Computed values

1. B2 ScAg: DFT (PBEsol) DOS within ~0.2 eV of EF 0.822 states/eV per atom, mean Fermi speed 4.494 10⁵ m/s, Drude ħω_p (rms average over x, y and z) 5.032 eV, ρ × λ (directional average) 10.19 10⁻¹⁶ Ω m²
2. Ni₃Se₂ (R32), using the Ni₃S₂ cell parameters: DFT (PBE) DOS within ~0.2 eV of EF 0.365 states/eV per atom
3. Ga₃Pt (Pm-3n): WC DOS within ~0.2 eV of EF 0.394 states/eV per atom
4. WC-type NbN: LDA (VWN) DOS within ~0.2 eV of EF 0.122 states/eV per atom
5. TiNbAl₂ (I4/mmm): DFT (PBEsol) DOS within ~0.2 eV of EF 0.666 states/eV per atom, mean Fermi speed 3.952 10⁵ m/s, GH 62.94 GPa, modulus of elasticity (Hill average) 164.0 GPa, stiffness matrix element C11 170.0 GPa, stiffness matrix element C12 139.3 GPa
6. ε-TiH2 (I4/mmm), at 12 GPa: AM05 DOS within ~0.2 eV of EF 0.291 states/eV per atom, mean Fermi speed 2.920 10⁵ m/s
7. VAl₃ (I4/mmm), using the NbAl₃ cell parameters: PBE+SOC DOS within ~0.2 eV of EF 0.226 states/eV per atom, mean Fermi speed 2.048 10⁵ m/s
8. W, under biaxial strain of -3% in the (001) plane, other dimensions fixed: DFT (PBEsol) DOS within ~0.2 eV of EF 0.458 states/eV per atom, mean Fermi speed 8.811 10⁵ m/s, Drude ħω_p (rms average over x, y and z) 8.566 eV, ab-plane unscreened plasma frequency 8.637 eV, ωp ∥ c 8.423 eV, ρ × λ (directional average) 6.878 10⁻¹⁶ Ω m² [measured: W (Im-3m): product of resistivity and mean free path 10.1 10⁻¹⁶ Ω m² (film, by Fuchs' model, Fuchs-Sondheimer fit of resistivity against thickness); unstrained W (Im-3m): plasma energy 7 eV (infrared surface-wave interferometry), plasma energy 6.41 eV (Drude fit by eye to infrared optical constants)]
9. rock salt ScP (Fm-3m): DFT (PBEsol) DOS within ~0.2 eV of EF 0.132 states/eV per atom, Drude ħω_p (rms average over x, y and z) 3.270 eV, ρ × λ (directional average) 34.65 10⁻¹⁶ Ω m²
10. LaNi (Cmcm): DFT (PBE) DOS within ~0.2 eV of EF 0.832 states/eV per atom, mean Fermi speed 3.947 10⁵ m/s
11. AgCd (Pm-3m), +1.2% uniaxial strain along [111]: DFT (PBEsol) DOS within ~0.2 eV of EF 0.246 states/eV per atom, mean Fermi speed 15.54 10⁵ m/s, Drude ħω_p (rms average over x, y and z) 9.225 eV, ab-plane unscreened plasma frequency 9.177 eV, ωp ∥ c 9.319 eV, ρ × λ (directional average) 8.912 10⁻¹⁶ Ω m²
12. ordered GaP₀.₅As₀.₅ (R-3m): WC DOS within ~0.2 eV of EF 0.464 states/eV per atom, mean Fermi speed 8.372 10⁵ m/s
13. L12 YIn₃: DFT (PBEsol) DOS within ~0.2 eV of EF 0.443 states/eV per atom, mean Fermi speed 7.244 10⁵ m/s, Drude ħω_p (rms average over x, y and z) 6.446 eV, ρ × λ (directional average) 10.77 10⁻¹⁶ Ω m²
14. Ag: DFT (PBEsol) DOS within ~0.2 eV of EF 0.263 states/eV per atom, mean Fermi speed 14.16 10⁵ m/s, Drude ħω_p (rms average over x, y and z) 9.211 eV, ρ × λ (directional average) 8.332 10⁻¹⁶ Ω m² [measured: plasma energy 9.2 eV (optical constants)]
15. BaLi (Pm-3m): DFT (PBEsol) DOS within ~0.2 eV of EF 1.325 states/eV per atom, mean Fermi speed 3.964 10⁵ m/s, Drude ħω_p (rms average over x, y and z) 3.926 eV, ρ × λ (directional average) 13.01 10⁻¹⁶ Ω m²
16. LaAuSn (P6₃mc): DFT (PBEsol) (remark: doubtful) DOS within ~0.2 eV of EF 0.129 states/eV per atom
17. Pt (Fm-3m), +4.5% uniaxial strain along [110], other dimensions held: DFT (r2SCAN) DOS within ~0.2 eV of EF 1.750 states/eV per atom, mean Fermi speed 4.254 10⁵ m/s, Drude ħω_p (rms average over x, y and z) 8.599 eV, ρ × λ (directional average) 3.842 10⁻¹⁶ Ω m², strain energy 26.45 meV atom⁻¹, uniaxial stress (tension positive) 11.18 GPa [measured: unstrained Pt (Fm-3m): plasma energy 6.6 eV (300 K, infrared Drude fit)]
18. ScAg₂ (I4/mmm): DFT (r2SCAN) DOS within ~0.2 eV of EF 0.357 states/eV per atom, mean Fermi speed 5.629 10⁵ m/s
19. beta-LiAl, ε_[111] = -3%, uniaxial: DFT (PBE) DOS within ~0.2 eV of EF 0.171 states/eV per atom, mean Fermi speed 5.667 10⁵ m/s
20. Nb₂CN (P-6m2): DFT (r2SCAN) DOS within ~0.2 eV of EF 0.401 states/eV per atom
21. NbGa₂ (P6/mmm): DFT (PBE) DOS within ~0.2 eV of EF 0.544 states/eV per atom, mean Fermi speed 4.359 10⁵ m/s
22. HfRh2In (Fm-3m): DFT-LDA DOS within ~0.2 eV of EF 0.831 states/eV per atom, mean Fermi speed 3.403 10⁵ m/s
23. CaNi₂Si₂ (I4/mmm), using the LaNi₂Si₂ cell parameters: PBE+SOC DOS within ~0.2 eV of EF 0.594 states/eV per atom
24. TaW (P4/nmm): DFT (PBE) DOS within ~0.2 eV of EF 0.612 states/eV per atom, mean Fermi speed 7.134 10⁵ m/s